1. orthorhombic Ru$_3$Pd$_2$Ge$_2$Si$_3$ (space group Cmmm), under 3 GPa: MACE-MPA-0 (machine-learned potential) average volume per atom 13.5 Å³ per atom
2. cubic PbCl$_2$ (space group Fm$\bar{3}$m), uniaxially strained by -1.5% along [110]: DFT (PBEsol) average volume per atom 27.6 Å³ per atom [expt.: unstrained PbCl2 (Pnma): volume 25.91 Å³/atom (diffraction)]
3. orthorhombic SrAg$_2$Hg (space group Cmcm), uniaxially strained by +1.2% along [001]: r2SCAN+SOC near-Fermi-level density of states (DOS, window half-width ≈ 0.2 eV) 0.406 states/eV per atom
4. orthorhombic PdNiGe$_2$ (space group Pmn2$_1$), biaxial ε$_∥$ = -1.6%, (010) plane: LAK theoretical VBM–CBM gap 0.00 eV
5. hexagonal Rb$_4$PCl (space group P$\bar{6}$m2), under 1 GPa: revPBE average volume per atom 37.4 Å³ per atom
6. rhombohedral Y$_2$PbZrO$_6$ (space group R32): DFT (PBEsol) hole eff. mass (directional harmonic avg.) 2.888 m₀
7. Hf3Zr3CN5 (space group Cm): TPSS near-Fermi-level density of states (DOS, window half-width ≈ 0.4 eV) 0.257 states/eV per atom
8. orthorhombic ThCr$_2$B$_6$ (space group Immm), uniaxially strained by -1% along [001]: DFT (r2SCAN) near-Fermi-level density of states (DOS, window half-width ≈ 0.2 eV) 0.316 states/eV per atom, strain energy E$_s$ 1.566 meV per atom, uniaxial stress (tension positive) -5.314 GPa